{"formula": "Ru3Pt", "sg": "Imm2", "xc": "HSE06", "volume per atom [Å^3/atom]": 13.6}
{"formula": "Ga2S2Te", "sg": "I41md", "case": "-1% biaxial strain in the (110) plane", "xc": "EV93", "remark": "doubtful", "harmonic average of the effective mass of holes over crystal directions [m0]": 1.772}
{"formula": "Mn4Hg2SeTe5", "sg": "Cm", "case": "on the lattice of Cd4Hg2SeTe5", "xc": "PBEsol", "magnetization M [μ_B/atom]": 1.66}
{"formula": "Ni2AgSb", "sg": "P4/mmm", "xc": "HSE06", "bulk elastic modulus [GPa]": 140}
{"formula": "LiBi4Sb3O14", "sg": "C2/c", "xc": "PBEsol", "Debye temperature from elastic wave velocities [K]": 399.8}
{"formula": "Pt10AlGaAs2", "sg": "I4/mmm", "xc": "PBEsol", "remark": "without LO-TO splitting", "top zone-centre optical mode [cm-1]": 252}
{"formula": "A15 V3Pd", "sg": "Pm-3n", "case": "+2.4% shear strain between [110] and [001]", "xc": "r2SCAN", "DOS within ~0.2 eV of E_F [states/eV per atom]": 1.498, "E_strained − E_unstrained [meV per atom]": 1.662, "shearing stress (τ) [GPa]": 1.664}
{"formula": "Bi2AlS4I", "sg": "C2/m", "case": "-2% biaxial strain in the (001) plane", "xc": "r2SCAN", "onset of the high-absorption region (α ≥ 10/μm) [eV]": 2.676, "reflectance at 589 nm [%]": 30.93, "n at 589 nm": 3.504, "extinction coefficient k at 589 nm": 0.074, "n at 193 nm": 1.355, "extinction coefficient k at 193 nm": 1.442}
{"formula": "SrNiSn3", "sg": "I4mm", "xc": "PBEsol+SOC", "DOS within ~0.2 eV of E_F [states/eV per atom]": 0.348}
{"formula": "Hf4MoC2N3", "sg": "I4mm", "xc": "HSE06", "DOS within ~0.2 eV of E_F [states/eV per atom]": 0.292}
{"formula": "perovskite-type Mn4C", "sg": "Pm-3m", "case": "+3.6% uniaxial strain along [001]", "xc": "MN15-L", "remark": "doubtful: the run may have ended in a false, metastable or unconverged electronic or spin state", "DOS within ~0.2 eV of E_F [states/eV per atom]": 0.545, "spin polarization near E_F [%]": -30.16, "largest atomic spin magnetic moment [μ_B]": 3.977}
{"formula": "CrTe3Se8", "sg": "P-3m1", "xc": "r²SCAN+rVV10", "calculated electronic band gap [eV]": 0.00}
{"formula": "PtCu5", "sg": "Cmmm", "case": "at 5 GPa", "xc": "r2SCAN", "bulk elastic modulus [GPa]": 206}
{"formula": "C6H12O2", "sg": "P-1", "xc": "HSE06+D3", "calculated lowest direct band-gap energy E_dir [eV]": 7.221}
{"formula": "Ni3Pt4Cu", "sg": "P4/mmm", "case": "at 5 GPa", "xc": "PBEsol", "magnetization M [μ_B/atom]": 0.40}
{"formula": "La2Co", "sg": "R-3m", "case": "on the lattice of La2Rh", "xc": "LDA", "calculated electronic band gap [eV]": 0.00}
{"formula": "BeMg2Te2Se", "sg": "Cm", "xc": "PBEsol", "static dielectric constant": 9.2}
{"formula": "Ti2GaN", "sg": "P63/mmc", "case": "+1.6% uniaxial strain along [1-100], other dimensions held", "xc": "r2SCAN", "average nearest-neighbour interatomic distance [Å]": 2.257, "shortest Ti–neighbor distance in the first coordination shell [Å]": 2.084, "longest Ti bond length in the first coordination shell [Å]": 2.099}
{"formula": "Ta8Co2AlGa", "sg": "P422", "case": "-1% biaxial strain in the (001) plane", "xc": "PBEsol", "calculated electronic band gap [eV]": 0.00}
{"formula": "Ta2AsP", "sg": "Imm2", "case": "Imm2 order with 33% unlike pairs", "xc": "r2SCAN", "DOS within ~0.4 eV of E_F [states/eV per atom]": 0.184, "energy relative to the Imm2 ordering with 17% unlike pairs [meV per atom]": -1.264}
{"formula": "LaSiNbO6", "sg": "P-31c", "xc": "TM", "volume per atom [Å^3/atom]": 12.6}
{"formula": "MgTi3Ru4", "sg": "R-3m", "xc": "WC", "calculated electronic band gap [eV]": 0.00}
{"formula": "M-Nb2O5", "sg": "I4/mmm", "case": "+1% uniaxial strain along [110]", "xc": "PBEsol", "volume per atom [Å^3/atom]": 14.2, "experiment": "unstrained Nb2O5 (I4/mmm): volume = 14.29 Å³/atom (diffraction)"}
{"formula": "Hf3RhCo2Al3", "sg": "P-62m", "xc": "MACE-MPA-0 (machine-learned potential)", "bulk elastic modulus [GPa]": 158}